Calculated properties

Formula, Space group, System, Functional, Remark, Result, measured
AsNO, "Cc, monoclinic", -, HSE06 hybrid DFT, doubtful, harmonic mean of the directional hole effective masses 2.157 m₀, -
MnCoGe, "P63/mmc, hexagonal", -, HSE06 hybrid DFT, -, average DOS within approximately ±0.2 eV of the Fermi level 0.218 states/eV per atom; spin polarization near the Fermi level 3.23 %; maximum site-projected spin moment 3.768 Bohr magnetons, "ordered moment 2.4 μB (hexagonal Ni2In-type, for Mn, NMR)"
Sr2CdO3, "Immm, orthorhombic", -, DFT (PBEsol), -, softest optical mode frequency at q = 0 (negative if unstable) 62.96 cm⁻¹, -
Ba2LaRh, P4/nmm, "(101) surface, 12.0 Å film", HSE12s, -, computed E_gap 0.00 eV, -
gamma-nickel orthosilicate, -, "Ni-site Fe, 1 out of 8", BLYP, -, total spin moment m_s of the cell 18 Bohr magnetons; maximum site-projected spin moment 3.614 Bohr magnetons, -
CoPdNi3(11-20) surface, "R3m, rhombohedral", 3.8 Å thick film, DFT-LDA, -, magnetic moment per atom 0.91 μ_B/atom, -
TaRh4Al5, "P4/mmm, tetragonal", -, r2SCAN meta-GGA, -, average volume per atom 13.9 Å3/atom, -
SnSiGe2, "P3m1, trigonal", "neutral Ge vacancy defect (next to 1 Si and 3 Sn), simulation box of 32 atoms", r2SCAN+rVV10, -, average DOS within approximately ±0.4 eV of the Fermi level 0.216 states/eV per atom, -
YNiAl5, P4/mmm, -, HSE06 hybrid DFT, -, average DOS within approximately ±0.4 eV of the Fermi level 0.265 states/eV per atom; arithmetic mean of the Voigt and Reuss shear moduli 72.27 GPa; isotropic Young's modulus in the Voigt–Reuss–Hill (VRH) scheme 173.4 GPa; elastic stiffness constant C11 216.4 GPa; elastic stiffness constant C12 30.38 GPa; elastic stiffness constant C13 37.32 GPa, -
TiIrAl3, Pm-3m, "neutral B interstitial, 30-atom cell, from the pure elements", r2SCAN meta-GGA, -, E_f 2.74 eV, -
FeB, I41/amd, -, r2SCAN meta-GGA, -, magnetic moment per atom 1.06 μ_B/atom, "FeB (Pnma): saturation moment per atom 0.549 μB (powder, magnetometry)"
Ti6CuTe2, P-62m, "(10-10) surface, 12.2 Å film", r2SCAN meta-GGA, -, average nearest-neighbour interatomic distance 2.631 Å; slab thickness between the outermost nuclei 10.52 Å; shortest interatomic distance 2.437 Å, -